PBE predicts that W<sub>3</sub>V<sub>2</sub>Ta (space group Cmmm, #65) (remark: doubtful: the k-mesh, or the interpolation on it, may be too coarse) has a density of states within about 0.2 eV of the Fermi level of 0.788 states/eV per atom. PBEsol gives Cd2STe (space group Cm) a density of states within about 0.2 eV of the Fermi level of 0.187 states/eV per atom and a mean Fermi velocity of 5.286 10⁵ m/s. LDA (VWN) gives hafnium nitride (HfN) (space group P6<sub>3</sub>/mmc, #194) a density of states within about 0.2 eV of the Fermi level of 0.262 states/eV per atom. PBEsol gives Mo<sub>3</sub>WTa<sub>3</sub> (space group R3m, #160) (-2.25% biaxial strain in the (0001) plane) (remark: doubtful: the k-mesh, or the interpolation on it, may be too coarse) a density of states within about 0.2 eV of the Fermi level of 0.466 states/eV per atom. r2SCAN gives ScBP<sub>2</sub> (space group P-3m1, #164) (at 2.5 GPa) a density of states within about 0.2 eV of the Fermi level of 0.237 states/eV per atom. PBE predicts that copper dialuminide (CuAl<sub>2</sub>) (space group I4/mmm, #139) has a density of states within about 0.2 eV of the Fermi level of 0.387 states/eV per atom. PBE predicts that Ni<sub>2</sub>YSi<sub>2</sub> (space group I4/mmm, #139) has a density of states within about 0.2 eV of the Fermi level of 0.633 states/eV per atom. PBEsol predicts that FeCd<sub>2</sub>AgO<sub>4</sub> (space group P2/m, #10) has a density of states within about 0.2 eV of the Fermi level of 0.309 states/eV per atom, a spin polarisation near the Fermi level of -10.92 % and a largest spin moment on one atom of 3.458 μB. PBEsol predicts that TaNbN2 (space group P-3m1) (+2.25% shear strain between [1-100] and [0001]) has a density of states within about 0.2 eV of the Fermi level of 0.204 states/eV per atom, an energy relative to the unstrained cell of 3.657 meV/atom and a shear stress of 4.976 GPa. PBEsol gives PtCuAlAs (space group Pmn21) a density of states within about 0.2 eV of the Fermi level of 0.330 states/eV per atom. LDA predicts that ordered Ga<sub>2</sub>S<sub>1.5</sub>Te<sub>1.5</sub> (space group C2/m, #12) (at 3 GPa) has a density of states within about 0.2 eV of the Fermi level of 0.249 states/eV per atom. LDA (VWN)+SOC gives gold diantimonide (AuSb<sub>2</sub>) (space group Fm-3m, #225) (on the lattice of AuGa2) a density of states within about 0.2 eV of the Fermi level of 0.414 states/eV per atom. MS2 predicts that AgMgC<sub>2</sub> (space group P-6m2, #187) (at 6 GPa) has a density of states within about 0.2 eV of the Fermi level of 0.271 states/eV per atom and a mean Fermi velocity of 8.334 10⁵ m/s. RPBE gives ordered ZnS<sub>0.6</sub>Te<sub>0.4</sub> (space group I4/mmm, #139) (on the lattice of Sn5S3Te2) (remark: doubtful: a control may not isolate what it is meant to, or may not be quite as described) a density of states within about 0.2 eV of the Fermi level of 0.195 states/eV per atom. PBEsol gives iron(II) oxide (FeO) (space group P4<sub>2</sub>/mmc, #131) (remark: not the ground state) a density of states within about 0.2 eV of the Fermi level of 0.967 states/eV per atom, a mean Fermi velocity of 1.643 10⁵ m/s, a spin polarisation near the Fermi level of -69.47 % and a largest spin moment on one atom of 1.983 μB. As measured, FeO (Fm-3m) has an ordered moment of 4.03 μB (for Fe, for the composition Fe₀.₉₉O, at 8 K, by neutron diffraction, on a powder). PBE predicts that ordered NiGe<sub>0.25</sub>Si<sub>0.75</sub> (space group R3, #146) (+3% biaxial strain in the (10-10) plane, other dimensions held) has a density of states within about 0.2 eV of the Fermi level of 0.405 states/eV per atom, an energy relative to the unstrained cell of 21.68 meV/atom and a mean in-plane stress, positive in tension of 8.850 GPa. PBEsol predicts that Fe4Co3Ni (space group Im-3m) has a density of states within about 0.2 eV of the Fermi level of 1.073 states/eV per atom, a spin polarisation near the Fermi level of -70.89 %, a shear modulus (Hill average) of 64.92 GPa, a Young's modulus (Hill average) of 177.3 GPa, an elastic constant C11 of 243.7 GPa and an elastic constant C12 of 209.0 GPa. LDA predicts that ordered In<sub>0.75</sub>Ga<sub>0.25</sub>P (space group I-42m, #121) (on the lattice of In3GaSe4) has a density of states within about 0.2 eV of the Fermi level of 0.803 states/eV per atom. r2SCAN predicts that PbCdLi<sub>2</sub> (space group Fm-3m, #225) has a density of states within about 0.2 eV of the Fermi level of 0.324 states/eV per atom and a mean Fermi velocity of 10.48 10⁵ m/s. PBEsol predicts that Ga<sub>5</sub>CoTi (space group P4/mmm, #123) (+1% uniaxial strain along [001]) has a density of states within about 0.2 eV of the Fermi level of 0.413 states/eV per atom. PBEsol gives TiGe (space group P6<sub>3</sub>/mmc, #194) (started as NiAs type) (remark: doubtful) a density of states within about 0.2 eV of the Fermi level of 0.468 states/eV per atom. LDA predicts that ordered Zr<sub>0.5</sub>Ti<sub>0.5</sub>Sn (space group Pmn2<sub>1</sub>, #31) (-1.5% biaxial strain in the (010) plane) (remark: doubtful) has a density of states within about 0.2 eV of the Fermi level of 0.363 states/eV per atom. optB88-vdW predicts that Mo<sub>2</sub>Si (space group I4/mcm, #140) has a density of states within about 0.2 eV of the Fermi level of 0.780 states/eV per atom. vdW-DF-cx predicts that ReWO<sub>6</sub> (space group P4/mmm, #123) has a density of states within about 0.2 eV of the Fermi level of 0.157 states/eV per atom.